Calculated properties

According to r2SCAN shifted to the HSE06 gap, GaAl₂N₃ (Cc) has a refractive index at long wavelengths of 2.08, an electronic permittivity of 4.32, a refractive index at 589 nm of 2.12, a birefringence at long wavelengths of 0.005, a birefringence at 589 nm of 0.005 and a Abbe number of 37. In experiments on GaAl2N3 (alloy, P63mc), the refractive index is 2.176 (film, in the basal plane, prism coupling at 632.8 nm).
According to r2SCAN, Mn₂Ni₉In (P4/mmm) has a nearest neighbours (Ni–Ni) of 2.49 Å, a nearest neighbours (Mn–Ni) of 2.50 Å and a nearest neighbours (Ni–In) of 2.55 Å.
According to r2SCAN, LaAlSn (I4₁md) has a wavelength (dip in reflectance) of 550 nm and a reflectance (dip in reflectance) of 42 %.
According to r2SCAN, Sc5ON4 (Immm) has a bulk modulus of 209 GPa.
At the r2SCAN level, CaAg₂SnS₄ (I222) shows a shear modulus of 8.3 GPa, a Young's modulus of 22.9 GPa, a Poisson ratio of 0.38, a density of 4.40 g/cm³, a hydrostatic bulk modulus of 27.3 GPa and a universal anisotropy index of 5.0.
At the r2SCAN+rVV10 level, SrSe2F10 (C2/c) shows a field gradient Vzz (Sr) of 3.80 ×10²¹ V/m², a field gradient's asymmetry (Sr) of 0.95, a quadrupole coupling size (Sr) of 28.0 MHz, a highest NQR line (Sr) of 4.31 MHz, a field gradient Vzz (Se) of -20.8 ×10²¹ V/m² and a field gradient's asymmetry (Se) of 0.05.
According to r2SCAN, Zr₃OsCu (Cmcm) has an interband ε2 (3 eV) of 15 and an interband ε2 (5 eV) of 13.
At the r2SCAN level, MgPd3Zn3 (R-3m) shows a colour CIELAB (L*) of 84, a colour CIELAB (a*) of 4, a colour CIELAB (b*) of 13 and a colour CIELAB (C*) of 13.
At the r2SCAN level, Zr₂PtAuAl₂ (P6̄m2) shows a sizes of spin moments (with spin-orbit coupling, Zr) of 0.32 μB and a net spin moment (with spin-orbit coupling) of 1.18 μB per formula unit.
At the r2SCAN level, Zr5Co2In4 (Pbam) shows an electrons per atom (filled shells, Zr 4d) of 3.1, a band centre from the Fermi level (filled shells, Zr 4d) of -2.01 eV, an electrons per atom (filled shells, Co 3d) of 7.8, a band centre from the Fermi level (filled shells, Co 3d) of -2.26 eV, an electrons per atom (filled shells, In 5s) of 1.1 and a band centre from the Fermi level (filled shells, In 5s) of -6.36 eV.
According to r2SCAN, MgIn (Cm) has a unscreened plasma energy of free electrons of 7.39 eV, a least unscreened plasma energy over polarisations of 6.33 eV, a lowest plasmon of 11.33 eV, a plasmonic quality −ε1/ε2 at 633 nm of 2.2, a sunlight absorbed by an opaque piece of 12 % and a daylight through a 10 nm film of 16 %.
At the r2SCAN level, La₆ZnAl₅ (Cmmm) shows a resistivity times mean free path along worst axis of 28.9 ×10⁻¹⁶ Ω m².
According to r2SCAN+rVV10, Rb₃Tl₃CaBr₈ (R3̄m) has a nearest neighbours (Ca–Br) of 2.91 Å, a nearest neighbours (Tl–Br) of 3.31 Å and a nearest neighbours (Rb–Br) of 3.37 Å.
At the r2SCAN level, CaYMg₁₇ (R3m) shows a plasma frequency of 3.48 eV, a rms Fermi velocity of 5.33 ×10⁵ m/s, a resistivity times mean free path of 22.9 ×10⁻¹⁶ Ω m², a lowest plasma frequency of 3.39 eV, a highest plasma frequency of 3.66 eV and a resistivity times mean free path along best axis of 21.0 ×10⁻¹⁶ Ω m².
At the r2SCAN level, SrNiSi (P213) shows an interband ε2 (3 eV) of 6.8 and an interband ε2 (5 eV) of 5.2.
According to r2SCAN, NiGaGe (F4̄3m) has a shear modulus of 45.5 GPa, a Young's modulus of 121 GPa, a Poisson ratio of 0.33, a density of 7.51 g/cm³, a hydrostatic bulk modulus of 120 GPa and a universal anisotropy index of 0.15.
At the r2SCAN level, La8CoRuPd2 (P2/m) shows a states at the Fermi level per eV per atom of its element (La 5d) of 1.13, a states at the Fermi level per eV per atom of its element (La 4f) of 0.11, a states at the Fermi level per eV per atom of its element (Co 3d) of 0.28, a states at the Fermi level per eV per atom of its element (Ru 4d) of 0.20 and a states at the Fermi level per eV per atom of its element (Pd 4d) of 0.10.
According to r2SCAN, Hf₂ZrSnN (Cmcm) has a permittivity at 633 nm (ε1) of 0.50 and a permittivity at 633 nm (ε2) of 17.
At the r2SCAN level, Y₃Pd₂Sn₃ (Cmcm) shows an interband ε2 (3 eV) of 11 and an interband ε2 (5 eV) of 8.4.
According to r2SCAN, La₂Mn₃Cu₉P₇ (P6̄) has a states at the Fermi level per eV per atom of its element (La 5d) of 0.086, a states at the Fermi level per eV per atom of its element (La 4f) of 0.025, a states at the Fermi level per eV per atom of its element (Mn 3d) of 0.11, a states at the Fermi level per eV per atom of its element (Cu 3d) of 0.030 and a states at the Fermi level per eV per atom of its element (P 3p) of 0.079.
According to r2SCAN, Cu₂Au₃Al (Cmmm) has an interband ε2 (3 eV) of 9.9 and an interband ε2 (5 eV) of 4.8.
According to r2SCAN shifted to the HSE06 gap, TlSc₂F₇ (Cmmm) has a refractive index at long wavelengths of 1.63, an electronic permittivity of 2.66, a refractive index at 589 nm of 1.65, a birefringence at long wavelengths of 0.018, a birefringence at 589 nm of 0.021 and a Abbe number of 53.
According to r2SCAN+rVV10 shifted to the HSE06 gap, C₈H₉Cl₂NO₄ (P1̄) has a calculated onset above band gap of 0.02 eV, an onset of direct absorption at 10 per μm of 2.44 eV, a direct absorption at 589 nm of 0.00 per μm and an efficiency of an ideal solar cell 0.5 μm thick by direct absorption of 12.7 %.
At the r2SCAN+U level, AgCo(SeO₃)₂ (Pna2₁) shows an electron mass (along c) of 0.96 m_e, an electron mass (along a) of 1.0 m_e and an electron mass (along b) of 1.2 m_e.